Calculated properties

GFN1-xTB (tight binding) predicts that Cu (Fm3̄m, #225) (+2% uniaxial strain along [110]) has a volume of 14.0 Å³ per atom. In experiments on unstrained Cu (Fm-3m), the volume is 11.81 Å³/atom (diffraction).
PBEsol gives RbOsF6 (R-3m) a shear modulus (Hill average) of 6.45 GPa, a Young's modulus (Hill average) of 16.82 GPa, an elastic constant C11 of 26.03 GPa, an elastic constant C12 of 11.96 GPa, an elastic constant C13 of 6.56 GPa and an elastic constant C33 of 26.38 GPa.
HSE06 predicts that Ta₆Ge₂P (P6̄2m, #189) has a calculated band gap of 0.00 eV.
SCAN predicts that Zr2NbTiSi4 (Pm) (remark: doubtful: it includes the strain energy of another functional's geometry) has a formation energy of -0.80 eV per atom.
HSE06 predicts that Ga₅PAs₄ (R3m, #160) has a calculated band gap of 1.51 eV. Experimentally, Ga5PAs4 (alloy, F-43m) has a band gap of 1.62 eV (300 K).
SG4 gives Ti₄TaCo₃ (P4/mmm, #123) a volume of 13.8 Å³ per atom.
HSE06 gives WTi3Si2Ge2 (Pmmm) a density of states within about 0.2 eV of the Fermi level of 0.405 states/eV per atom.
MACE-MPA-0 (machine-learned potential) predicts that Cu₃AsS₄ (Pmn2₁, #31) (remark: without LO-TO splitting) has a highest zone-center phonon frequency of 295 cm⁻¹.
PBEsol predicts that BaCu3O4 (Cmmm) (+3% biaxial strain in the (010) plane) has a volume of 15.3 Å³ per atom. In experiments on unstrained BaCu3O4 (Cmmm), the volume is 14.80 Å³/atom (diffraction).
HSE06 gives SrIn₂O₄ (P2₁/m, #11) a calculated band gap of 3.66 eV. In experiments on SrIn2O4 (tunnel structure, Pnma), the band gap is 3.6 eV.
r²SCAN+D3(BJ) gives SnS₂ (R3̄m, #166) a lowest optical phonon at the zone centre (negative if imaginary) of 22.94 cm⁻¹.
PET-OMat-S (machine-learned potential) predicts that Ta₃VN₂ (P3m1, #156) has a lowest optical phonon at the zone centre (negative if imaginary) of 47.80 cm⁻¹.
HSE06 gives NbPtAl₂ (Cmmm, #65) a density of states within about 0.4 eV of the Fermi level of 0.350 states/eV per atom.
r2SCAN predicts that MoCu₄ (R3̄m, #166) (on the lattice of MoPd4) has a mean distance to the nearest neighbour of 2.725 Å and a mean distance from the Cu site to its 12 nearest neighbours of 2.757 Å.
LDA predicts that SnMgSe₂ (P6₃mc, #186) has a lowest optical phonon at the zone centre (negative if imaginary) of 21.45 cm⁻¹.
DD-r²SCANH predicts that MgZn₂SSe₂ (I4̄m2, #119) has a calculated band gap of 3.47 eV.
PBEsol gives Mg₅S₃Te₂ (I4̄m2, #119) a formation energy of -1.15 eV per atom.
PBEsol gives SnHfSi2O8 (P2/m) a volume of 10.0 Å³ per atom.
WC predicts that Cd₂As₂O₇ (C2/c, #15) has a calculated band gap of 1.80 eV.
PBEsol gives Ge₃Se₄O₂ (P1, #1) a lowest optical phonon at the zone centre (negative if imaginary) of 42.51 cm⁻¹, a mean electronic relative permittivity of 8.132 and a long-wavelength refractive index (mean over directions) of 2.852.
SevenNet-0 (machine-learned potential) gives Ta₃Co₄Rh (Cmmm, #65) a formation energy of -0.25 eV per atom.
r2SCAN predicts that wolframite InTaO4 (P2/c) has a mean distance from Ta to its 6 nearest neighbours of 2.002 Å.
LDA gives Ca₂VI₆ (P3̄1m, #162) a formation energy of -1.62 eV per atom.
mBEEF predicts that YFe₂GeSi (I4mm, #107) (-0.75% biaxial strain in the (001) plane) (remark: doubtful: it relaxed to a cell whose proportions differ from the given one's by over 8%) has a density of states within about 0.2 eV of the Fermi level of 0.315 states/eV per atom, a spin polarisation near the Fermi level of 7.72 %, a largest spin moment on one atom of 2.615 μB, an energy relative to the unstrained cell of 1.321 meV/atom and a mean in-plane stress, positive in tension of -1.678 GPa.